Simulation summary

formula; space group; system; functional; remark; result; measured
R8 elemental silicon; R-3, No. 148; -; PBEsol; -; volume 17.8 Å^3/atom; Si (Fd-3m): volume 20.02 Å³/atom (298 K, diffraction)
RuTi2; Fm-3m; -; PBE; -; density of electronic states g(E) within roughly 0.2 eV on either side of the Fermi level 1.524 states/eV per atom; -
magnesia (MgO); -; (111)-plane biaxial strain: +1.2%; RPBE; -; theoretical energy band gap 3.87 eV; unstrained MgO (Fm-3m): band gap 8.0 eV (probably optical gap)
Ta2LiKO6; Pmm2, No. 25; -; MACE-MPA-0 (machine-learned potential); -; bulk modulus 139 GPa; -
SiGe; Pmma, No. 51; -; PBE; doubtful: the gap is so narrow that the bands may be inverted; orientationally averaged effective hole mass (harmonic average) 0.126 mₑ; -
Si7C4Ge3; R3m; -2.25% biaxial strain in the (0001) plane; r2SCAN; -; density of electronic states g(E) within roughly 0.4 eV on either side of the Fermi level 0.237 states/eV per atom; -
Zr2N; P4_2/mnm, No. 136; under 4 GPa pressure; PBEsol; doubtful: two programs disagree under PBEsol; volume 15.4 Å^3/atom; -
ReO3-type aluminum trifluoride; -; -; GW (G₀W₀@PBEsol); -; theoretical energy band gap 12.51 eV; AlF3 (R-3c): band gap 11.0 eV (approximate value)
Co3NiSi8; Pm-3m; at 8 GPa; PBE; -; density of electronic states g(E) within roughly 0.4 eV on either side of the Fermi level 0.284 states/eV per atom; -
gadolinium(III) oxide (Gd2O3); P6/mmm, No. 191; -; PBEsol; -; "ρ 6.287 g/cm3; average nearest-neighbor distance 2.316 angstrom; unit-cell edge length a 5.992 angstrom; c-axis length 3.079 angstrom; mean distance between the gadolinium site and the 6 closest atoms 2.316 angstrom"; Gd2O3 (cubic D5_3, Ia-3): density 7.407 g/cm³
Li8SiGeO8; Amm2, No. 38; [010] axis strained uniaxially by +0.8%; PBE; -; orientationally averaged effective hole mass (harmonic average) 2.665 mₑ; -
B2 ZrPd; Pm-3m; -; r2SCAN; -; "density of electronic states g(E) within roughly 0.2 eV on either side of the Fermi level 1.067 states/eV per atom; Fermi velocity averaged over the Fermi surface 5.166 10⁵ m/s"; -
Ni3Fe3Si2; Pmmm, No. 47; (100)-plane biaxial strain: +1%; PBE; -; "unit-cell edge length a 3.395 angstrom; b lattice parameter 3.676 angstrom; c-axis length 7.184 angstrom; ρ 7.404 g/cm3; average nearest-neighbor distance 2.462 angstrom; minimum first-shell distance around Fe 2.454 angstrom"; -
chromium monosilicide (CrSi); P6_3/mmc, No. 194; -; SCAN; doubtful: it includes the strain energy of another functional's geometry; enthalpy of formation 0.41 eV/atom; CrSi (P213): formation enthalpy -15 kcal/mol (298 K)
Hf3Na2Cl8; R3m, No. 160; (11-20)-plane biaxial strain: +1.5%; r2SCAN; doubtful; orientationally averaged effective hole mass (harmonic average) 2.010 mₑ; -
calcium nitride chloride (Ca2NCl); R-3m, No. 166; [0001] axis strained uniaxially by -2%; PBE+D3(BJ); -; "E(ε) − E(0) 2.484 meV atom⁻¹; σ_uniaxial (tensile > 0) -2.150 GPa"; -
Zn6Hg2S7Se; P3m1, No. 156; (11-20)-plane biaxial strain: +1%; Stillinger-Weber (force field); -; volume 21.7 Å^3/atom; -
In3Ga3NAs5; Pm; +1.6% uniaxial strain along [001]; PBEsol; -; volume 23.2 Å^3/atom; -
Cd3MgSe3Te; P3m1; -; PBEsol; -; effective mass of electrons 0.08 mₑ; -
Ba2Cu2PSb; P-6m2; +3% biaxial strain in the (0001) plane, other dimensions held; PBE+D4; -; theoretical energy band gap 0.00 eV; -
NiPdSi2; P2_1/m, No. 11; -; MACE-MPA-0 (machine-learned potential); -; enthalpy of formation -0.52 eV/atom; -
TiTaS2Te2; -; sheet, -2% biaxial strain in its plane; PBEsol; -; electron work function 4.61 eV; -
MnNi3O4; P2/m; +1% biaxial strain in the (001) plane; rigid-ion Morse (force field); -; "E(ε) − E(0) 1.957 meV atom⁻¹; half-trace of the in-plane stress tensor (compression negative) 3.172 GPa"; -
InGaS3; C2/m; -1% biaxial strain in the (100) plane; PBE0@PBE; -; theoretical Eg (direct) 2.422 eV; unstrained InGaS3 (P61): band gap 2.73 eV (imaging spectroscopic ellipsometry)
wurtzite ZnSe; P63mc; +2% biaxial strain in the (0001) plane, other dimensions held; Stillinger-Weber (force field); -; "E(ε) − E(0) 8.408 meV atom⁻¹; half-trace of the in-plane stress tensor (compression negative) 2.970 GPa"; -
Ba2PbSnO6; P4/mmm; -1.5% uniaxial strain along [100]; PBEsol; -; "c-axis length 4.226 angstrom; ρ 7.790 g/cm3; average nearest-neighbor distance 2.244 angstrom; minimum first-shell distance around O 2.046 angstrom; longest O–X distance (X = first-shell neighbor) 2.146 angstrom; strain averaged over the two transverse directions 0.381 %"; -
ScGaN2; P-4m2, No. 115; -; PBE; -; volume 13.4 Å^3/atom; -
HfNCl; R-3m; -; PET-OMAD-S+D3(BJ) (machine-learned potential); -; volume 16.1 Å^3/atom; -
ScLuSi2O7; C2/c, No. 15; -; PBEsol; -; theoretical Eg (direct) 4.540 eV; -
NbV2TiO8; Pm, No. 6; under uniaxial strain of +3% in the [001] direction, other dimensions fixed; PBEsol; doubtful: a control may not isolate what it is meant to, or may not be quite as described; "density of electronic states g(E) within roughly 0.4 eV on either side of the Fermi level 0.329 states/eV per atom; degree of spin polarisation around EF 49.48 %; maximum atom-resolved spin moment 0.939 Bohr magnetons; E(ε) − E(0) 2.163 meV atom⁻¹; σ_uniaxial (tensile > 0) 1.626 GPa"; -
Ag3ScC; Pm-3m, No. 221; -; PET-OMat-S (machine-learned potential); -; enthalpy of formation 0.58 eV/atom; -
elemental selenium (Se); Pm-3m, No. 221; -; PBE; -; "density of electronic states g(E) within roughly 0.2 eV on either side of the Fermi level 0.508 states/eV per atom; Fermi velocity averaged over the Fermi surface 15.72 10⁵ m/s"; -